| Compound | Symmetry | System | expt. | Theory | Remark | Result |
|---|---|---|---|---|---|---|
| Ba2SrZr3O9 | P-3m1 | - | - | DFT (PBE) | - | density ρ 5.761 g/cc; average nearest-neighbor distance 2.279 Å; cell parameter a 5.964 Å; c-axis length 7.299 Å; average distance from the Zr site to its 6 nearest neighbors 2.108 Å |
| zinc blende CuCl | F-43m | zinc-blende starting geometry | shear modulus 8.9 GPa, Young's modulus 24.8 GPa, Poisson's ratio 0.396 (zincblende, Hill average from single-crystal stiffnesses, ultrasonic pulse), longitudinal speed of sound 3.512 km/s (zincblende, Hill average from single-crystal stiffnesses, ultrasonic pulse), transverse speed of sound 1.456 km/s (zincblende, Hill average from single-crystal stiffnesses, ultrasonic pulse) | CHGNet 0.3.0 (machine-learned potential) | - | G_Hill 5.39 GPa; VRH Young's modulus 15.71 GPa; ΔE relative to the WZ phase -1.77 meV per atom; polycrystalline Poisson's ratio ν (Hill average) 0.458; polycrystalline longitudinal elastic wave velocity vl 4.076 km s⁻¹; transverse acoustic velocity vT in polycrystalline form 1.136 km s⁻¹ |
| rhombohedral ordered Ga₀.₅Al₀.₅Sb | R3m | - | - | r2SCAN+rVV10 | doubtful: it includes the strain energy of another functional's geometry | E_form -0.21 eV per atom |
| hexagonal InGaTe₃ | P6₃/mmc | - | - | PBE+D3 | - | V/N 32.6 Å³ per atom |
| c-HfO₂ | - | - | - | WC | doubtful: it includes the strain energy of another functional's geometry | total energy with respect to the P21/c structure 61.29 meV per atom |
| tetragonal SrBi₂Ta₂O₉ | - | -3% (001) biaxial strain | - | DFT (PBEsol) | doubtful: two programs disagree under PBEsol | energy difference ΔE with respect to the unstrained lattice 28.23 meV per atom |
| antifluorite Rb2S | Fm-3m | - | volume 37.31 Å³/atom (diffraction) | DFT (PBEsol) | - | V/N 37.5 Å³ per atom |
| orthorhombic Hg₃Cd₃STe₅ | Pmmm | - | - | MACE-MPA-0 (machine-learned potential) | - | softest optical mode frequency at q = 0 (negative if unstable) -42.03 cm⁻¹ |
| monoclinic YScIn₂N₄ | Cm | +3% [001]/[010] shear strain | - | r2SCAN meta-GGA | - | theoretical Eg^dir 1.664 eV |
| orthorhombic Sc₃AlGaN₅ | Imm2 | - | - | DFT (PBE) | - | theoretical band gap Eg 0.88 eV |
| hexagonal Li₃Ca₂Ni | P6₃/mmc | - | - | DFT (PBE) | - | V/N 21.9 Å³ per atom |
| trigonal SnSi₅ | P3m1 | +2.4% (0001) biaxial strain | - | DFT-LDA | doubtful: the gap is so narrow that the bands may be crossed or inverted | theoretical band gap Eg 0.13 eV |